compound & symmetry & system & lab value & functional & remark & result \\
\hline
Ga2Al2N3As & P3m1 & Cd substituting for Ga (4-fold site), 1 in 8 & - & DFT-PBE & - & lattice constant a 3.361 Å; lattice constant c 11.42 Å; mean distance from the doped site to its 4 nearest neighbours 2.230 Å; change in volume per atom 1.218 % \\
Sc$_{2}$InAlN$_{4}$ & P2/m & - & - & DFT-PBE & - & lattice constant a 5.401 Å; lattice constant b 3.186 Å; lattice constant c 5.516 Å \\
Al$_{3}$V$_{3}$N$_{8}$ & P-6 & C-for-N substitution (next to 3 V), 6.25% C substitution & - & DFT-PBEsol & - & lattice constant a 8.063 Å; lattice constant c 3.102 Å; mean distance from the doped site to its 3 nearest neighbours 1.910 Å; change in volume per atom 0.566 % \\
Fe2O3 & R-3c & - & a = 5.036, c = 13.749 Å (hematite (alpha, corundum structure)), density = 5.24 g/cm³ (α, mineral) & DFT-PBE & - & lattice constant a 4.774 Å; lattice constant c 13.34 Å; density 6.044 g/cm³; mean distance to the nearest neighbour 1.895 Å; shortest distance between two atoms 1.895 Å \\
PdS$_{2}$ & Pbca & Cu-for-Pd substitution, 1 of 8 replaced & - & PBE+D3(BJ) & - & lattice constant a 5.583 Å; lattice constant b 5.625 Å; lattice constant c 6.685 Å; mean distance from the doped site to its 4 nearest neighbours 2.352 Å; change in volume per atom -3.932 % \\
LiC6 & P6/mmm & under -3% of biaxial strain in the (0001) plane & unstrained LiC6 (P6/mmm): a = 4.32, c = 3.7 Å (in situ neutron powder diffraction) & DFT-PBEsol & - & lattice constant a 4.180 Å \\
MnB$_{2}$ & P6/mmm & - & a = 3.009, c = 3.039 Å & DFT-PBEsol & - & lattice constant a 2.989 Å; lattice constant c 2.893 Å \\
KBa$_{4}$Sb$_{3}$O & Fmmm & - & - & DFT-PBE & - & lattice constant a 12.63 Å; lattice constant b 12.64 Å; lattice constant c 16.73 Å \\
ordered Ga$_{0.5}$Al$_{0.5}$As & P3m1 & - & - & DFT (r2SCAN) & - & lattice constant a 4.000 Å; lattice constant c 26.34 Å \\
SrPd$_{2}$Ge$_{2}$ & I4/mmm & - & a = 4.42, c = 10.104 Å (ThCr2Si2 type, X-ray powder diffraction) & DFT-PBE & - & lattice constant a 4.451 Å; lattice constant c 10.33 Å \\
trigonal Te & P3121 & I substituting for Te, 1 in 27 & - & PBE+D3(BJ) & doubtful: the k-mesh, or the interpolation on it, may be too coarse & lattice constant a 4.306 Å; lattice constant c 6.100 Å; mean distance from the doped site to its 2 nearest neighbours 3.095 Å; change in volume per atom -0.378 % \\
ordered InP$_{0.4}$As$_{0.6}$ & Cm & - & - & DFT-PBEsol & - & lattice constant a 7.340 Å; lattice constant b 4.240 Å; lattice constant c 17.51 Å \\
CSiO$_{4}$ & C222$_{1}$ & - & - & DFT-PBE & - & lattice constant a 6.342 Å; lattice constant b 6.337 Å; lattice constant c 6.306 Å; density 2.728 g/cm³; mean distance to the nearest neighbour 1.431 Å; mean distance from C to its 4 nearest neighbours 1.391 Å \\
β-Si3N4 & P63/m & - & a = 7.601, c = 2.906 Å (200 K, diffraction) & DFT-PBEsol & - & lattice constant a 7.627 Å; lattice constant c 2.911 Å \\
α-GeTe & R3m & As substituting for Te, under +1.6% of biaxial strain in the (0001) plane, 1 in 16 & - & DFT-PBEsol & - & lattice constant a 4.230 Å; lattice constant c 10.14 Å; mean distance from the doped site to its 6 nearest neighbours 2.808 Å; change in volume per atom -1.929 % \\
NbW$_{3}$S$_{4}$Se$_{4}$ & P3m1 & - & - & PBE+D3(BJ) & - & lattice constant a 3.244 Å; lattice constant c 24.86 Å \\
TaNb2N3 & Amm2 & - & - & DFT (r2SCAN) & - & lattice constant a 2.881 Å; lattice constant b 2.949 Å; lattice constant c 15.32 Å \\
MnZn$_{4}$Se$_{5}$ & R3m & Br-for-Se substitution (site 1 of 5), 20% Br substitution & - & DFT-PBE & - & lattice constant a 4.052 Å; lattice constant c 51.49 Å; mean distance from the doped site to its 4 nearest neighbours 2.701 Å; change in volume per atom 1.757 % \\
Si$_{2}$CGe & Cm & As-for-Ge substitution (site 1 of 2), 25% As substitution & - & DFT-PBEsol & - & lattice constant a 11.33 Å; lattice constant b 3.466 Å; lattice constant c 6.171 Å; mean distance from the doped site to its 4 nearest neighbours 2.383 Å; change in volume per atom 0.103 % \\
ordered HfS$_{1.75}$Se$_{0.25}$ & P3m1 & P-for-S substitution (site 2 of 3), 1 of 21 replaced & - & PBE+D3(BJ) & - & lattice constant a 7.241 Å; lattice constant c 5.745 Å; mean distance from the doped site to its 3 nearest neighbours 2.530 Å; change in volume per atom -1.306 % \\
Lu$_{3}$TaO$_{7}$ & C222$_{1}$ & - & - & DFT-PBEsol & - & lattice constant a 7.419 Å; lattice constant b 10.30 Å; lattice constant c 7.296 Å; density 9.739 g/cm³; mean distance to the nearest neighbour 2.074 Å; mean distance from Lu to its 6 nearest neighbours 2.273 Å \\
Mg2SnSiN4 & I-4 & C substituting for N, 1 in 20 & - & DFT-PBE & - & lattice constant a 4.755 Å; lattice constant c 8.920 Å; mean distance from the doped site to its nearest neighbour 1.856 Å; change in volume per atom 0.891 % \\
TiAs & P6$_{3}$/mmc & Sn-for-As substitution (site 2 of 2), 1 of 16 replaced & - & DFT-PBE & - & lattice constant a 3.669 Å; lattice constant c 12.15 Å; mean distance from the doped site to its 6 nearest neighbours 2.793 Å; change in volume per atom 1.381 % \\
Fe$_{2}$Co$_{3}$Ni$_{3}$ & P-4m2 & Li-for-Ni substitution (next to 4 Co, 4 Fe and 4 Ni), 16.7% Li substitution & - & DFT-PBEsol & - & lattice constant a 3.517 Å; lattice constant c 6.835 Å; mean distance from the doped site to its 12 nearest neighbours 2.473 Å; change in volume per atom 0.097 % \\
ordered In$_{0.75}$Ga$_{0.25}$Se & P3m1 & Bi-for-Se substitution (site 3 of 4), 1 of 16 replaced & - & PBE+D3(BJ) & - & lattice constant a 3.955 Å; lattice constant c 17.00 Å; mean distance from the doped site to its 3 nearest neighbours 2.933 Å; change in volume per atom 1.536 % \\
HfZr$_{2}$TiSi$_{4}$ & Pm & Sc-for-Zr substitution (site 1 of 2), 1 of 8 replaced & - & DFT-PBE & - & lattice constant a 5.241 Å; lattice constant b 3.755 Å; lattice constant c 6.892 Å; mean distance from the doped site to its 7 nearest neighbours 2.729 Å; change in volume per atom -0.021 % \\
BiTeI & - & two-dimensional structure, +0.75% in-plane biaxial strain & - & DFT-PBE & - & lattice constant a 4.457 Å; height between the outermost atoms 3.738 Å \\
C & R-3m & - & C (fcc): density = 3.515 g/cm³ & rev-vdW-DF2 & - & lattice constant a 2.465 Å; lattice constant c 20.38 Å; density 2.232 g/cm³; mean distance to the nearest neighbour 1.423 Å; mean spacing of the layers 3.396 Å \\
K$_{3}$Au$_{3}$Sb$_{2}$ & R-3m & - & a = 6.198, c = 21.52 Å (diffraction) & DFT-PBEsol & - & lattice constant a 6.139 Å; lattice constant c 21.57 Å \\
CSi5 & C2/m & B substituting for Si (site 1 of 3), 10% B & - & DFT-PBE & - & lattice constant a 6.105 Å; lattice constant b 10.68 Å; lattice constant c 6.104 Å; mean distance from the doped site to its nearest neighbour 1.740 Å; change in volume per atom -8.090 % \\
Li$_{6}$SbBi & R-3m & Te-for-Bi substitution, -0.5% (0001) biaxial strain ({111} of the parent cubic lattice), 1 out of 4 replaced & - & DFT-PBEsol & - & lattice constant a 4.621 Å; lattice constant c 22.90 Å; mean distance from the doped site to its 8 nearest neighbours 2.866 Å; change in volume per atom 0.257 % \\
Zn$_{4}$S$_{2}$SeTe & Pm & - & - & DFT-PBE & - & lattice constant a 6.606 Å; lattice constant b 4.031 Å; lattice constant c 6.974 Å \\